Calculated properties

DFT-r2SCAN gives MnSb2O4 (space group P42/mbc) a T_N of 72 K, a MFA critical temperature T_c of 131 K, a Curie-Weiss temperature θ_CW of -148 K, a magnon bandwidth W of 14 meV, a fastest spin-wave speed of 6.2 km/s and a velocity of the slowest spin waves of 4.4 km/s. In the lab, it shows a Néel temperature of 55 K and a Curie-Weiss temperature of -190 K (from the magnetic susceptibility, on a polycrystal).